First-principles data

With TM, we obtain for tetragonal Sr3Ga2Se6 [I4/mmm, #139] a volume of 27.0 Å^3/atom.
With optB86b-vdW, we obtain for hexagonal VAu2 [P6/mmm, #191] (remark: not the ground state; doubtful) a volume of 16.2 Å^3/atom. When VAu2 (Cmcm) is measured, the volume is 15.93 Å³/atom (diffraction).
Calculations on monoclinic silicon dioxide [P21/c, #14] with r2SCAN yield a volume of 16.0 Å^3/atom. As measured, SiO2 (P3221) has a volume of 12.54 Å³/atom (diffraction).
With PBEsol, we obtain for tetragonal Ag4WO5 [I4/m, #87] (under biaxial strain of +2% in the (001) plane) a volume of 13.8 Å^3/atom.
With PET-OMat-S (machine-learned potential), we obtain for orthorhombic W2Ru5Ni [Amm2, #38] a volume of 13.9 Å^3/atom.
Calculations on Ca2HfNb3Ir4 [C222] with PBEsol yield a volume of 20.5 Å^3/atom.
Calculations on SeS2 [R-3m] with r²SCAN+D3(BJ) yield a volume of 21.3 Å^3/atom.
Calculations on hexagonal manganese disulfide [P63mc, #186] (under biaxial strain of -3.6% in the (0001) plane) with optPBE-vdW yield a volume of 18.1 Å^3/atom. When unstrained MnS2 (Pa-3) is measured, the volume is 18.76 Å³/atom (diffraction).
Calculations on orthorhombic CN [Pnnm, #58] with HSE06 yield a volume of 6.1 Å^3/atom.
Calculations on rhombohedral ordered Hg0.25Mg0.75S [R3m, #160] with PBEsol yield a volume of 23.3 Å^3/atom.
With rev-vdW-DF2, we obtain for trigonal Hf2SnSSe5 [P3m1, #156] (under biaxial strain of +2% in the (0001) plane) a volume of 25.7 Å^3/atom.
With r2SCAN, we obtain for Ga5AlP2As4 [Pmm2] a volume of 21.9 Å^3/atom.
With rVV10, we obtain for triclinic C16H12N2O8PtS4 [P-1, #2] (at 6 GPa) a volume of 9.4 Å^3/atom. Experimentally, C16H12N2O8PtS4 (P-1) at ambient pressure has a volume of 11.49 Å³/atom (173 K, diffraction).
Calculations on NbGeO4 [I-4] with r2SCAN yield a volume of 21.6 Å^3/atom.
Calculations on MgGa2HfO6 [R3] (+1.5% uniaxial strain along [0001]) with r2SCAN yield a volume of 10.6 Å^3/atom.
Calculations on hexagonal Hf4CrAlN2 [P-6m2, #187] with MACE-MPA-0 (machine-learned potential) yield a volume of 15.3 Å^3/atom.
With PET-OMat-S (machine-learned potential), we obtain for orthorhombic CrAu2 [Pnma, #62] (at 6 GPa) a volume of 16.4 Å^3/atom.
Calculations on rhombohedral In6BAs7 [R3m, #160] with GFN1-xTB (tight binding) yield a volume of 25.9 Å^3/atom.
Calculations on monoclinic Cu2HgSiSeTe3 [Cm, #8] (ordered Cm structure with 50% unlike-atom pairs) with PET-MAD-S 1.6 (machine-learned potential) yield a volume of 27.0 Å^3/atom.
With PBEsol, we obtain for cubic VCrFe4 [F-43m, #216] (remark: doubtful) a volume of 11.2 Å^3/atom.
Calculations on La3SnN2 [I4/mmm] (at 1 GPa) with BEEF-vdW yield a volume of 24.6 Å^3/atom.
Calculations on tetragonal dimolybdenum nitride [P42/mnm, #136] with r2SCAN yield a volume of 12.4 Å^3/atom. Experiment gives Mo2N (I41/amd) a volume of 11.76 Å³/atom (diffraction).
With r2SCAN, we obtain for orthorhombic cesium monouranate [Cmmm, #65] (uniaxial strain ∥ [100]: +1%) a volume of 27.1 Å^3/atom.
Calculations on CrPSe3 [C2/m] with rev-vdW-DF2 yield a volume of 21.8 Å^3/atom.